Simulation summary

GaBAs2 (P-4m2) (-1.2% [110] uniaxial strain) was studied in SCAN, where its V/N equals 17.7 A^3/atom.

Within LDA (VWN), Pt2GeSi (P4/mmm) (cell parameters taken from Ru2GeSi) is found to have a mean density of states in a window of roughly ±0.2 eV centred on EF of 0.280 states/eV per atom and a mean Fermi speed of 10.10 10⁵ m/s.

Sr2ZnN2 (I4/mmm) (cell parameters taken from Ca2ZnN2) was studied in GGA-PBEsol, where its theoretical electronic band gap equals 0.54 eV.

SrCu2Ge2 (I4/mmm) was studied in LDA, where its mean density of states in a window of roughly ±0.2 eV centred on EF equals 0.321 states/eV per atom.

Within r²SCAN, α-GeTe (R3m) (+2.4% biaxial strain in the (0001) plane) is found to have a V/N of 28.5 A^3/atom. Experimentally, unstrained GeTe (Fm-3m) has a volume of 27.27 Å³/atom (diffraction).

Within rev-vdW-DF2, C (carbon) (R-3m) (P = 3 GPa) is found to have a V/N of 8.4 A^3/atom. In experiments on C (Fd-3m) at ambient pressure, the volume is 5.67 Å³/atom (293 K, diffraction).

AuPd2Sn (P-6m2) was studied in GGA-PBEsol (remark: doubtful: it relaxed to a cell whose proportions differ from the given one's by over 8%; without LO-TO splitting), where its top zone-centre optical mode equals 221 cm^-1.

Within LDA, D022 vanadium trialuminide (P = 12 GPa) is found to have a V/N of 13.0 A^3/atom.

Within GGA-PBEsol, Rb (elemental rubidium) (Im-3m) (+2.4% (111) biaxial strain, out-of-plane dimension fixed) is found to have a mean distance to the closest neighbouring atom of 4.826 Å, a minimum first-shell distance around Rb of 4.826 Å and a longest Rb–neighbour distance in the first coordination sphere of 4.929 Å.

L12 scandium trialuminide (cell parameters taken from ScGa3) was studied in GGA-PBEsol (remark: doubtful), where its EPC constant λ equals 0.185.

Within LDA, KYO2 (R-3m) (cell parameters taken from KLaO2) is found to have a C33 of 85.11 GPa, a C44 of 27.63 GPa, a polycrystalline Poisson's ratio ν (Hill average) of 0.163, a polycrystalline longitudinal sound velocity of 5.102 km s⁻¹, an isotropic aggregate VS of 3.237 km s⁻¹ and a Debye temperature from elastic wave velocities of 407.9 K.

Within GGA-PBEsol, antifluorite diberyllium carbide (under biaxial strain of +0.8% in the (001) plane) is found to have a calculated density of 2.454 g/cm3, a mean distance to the closest neighbouring atom of 1.876 Å, a minimum first-shell distance around C of 1.876 Å, a longest C–neighbour distance in the first coordination sphere of 1.876 Å and a strain component in the direction normal to (001) of -0.050 %. When unstrained Be2C (Fm-3m) is measured, the density is 2.4 g/cm³.

Within GW (G0W0 from PBE), antifluorite disodium selenide (+1% (111) biaxial strain, out-of-plane dimension fixed) is found to have a theoretical electronic band gap of 3.47 eV.

Within GGA-PBEsol, rock-salt hafnium(IV) carbide (Fm-3m) ([001] axis strained by +3%, remaining dimensions unchanged) is found to have a lowest zone-center optical phonon frequency (negative if imaginary) of 367.1 cm^-1, a phonon-limited in-plane resistivity ρab at 300 K of 14.72 μΩ·cm, a c-axis resistivity due to electron-phonon scattering at 300 K of 17.21 μΩ·cm, an EPC constant λ of 0.198 and an electronic MFP λe (T = 300 K) of 20.50 nm. Experiment gives unstrained HfC (Fm-3m) a resistivity of 40 μΩ cm (ceramic). Experiment gives unstrained HfC (cubic, Fm-3m) a resistivity of 40 μΩ cm (293 K).

Au2S (Pn-3m) (+1% biaxial strain in the (001) plane) was studied in GW (G0W0 from PBE), where its theoretical minimum direct band gap equals 2.416 eV.

Ti2NbVN4 (Cmmm) was studied in AM05, where its mean density of states in a window of roughly ±0.2 eV centred on EF equals 0.503 states/eV per atom.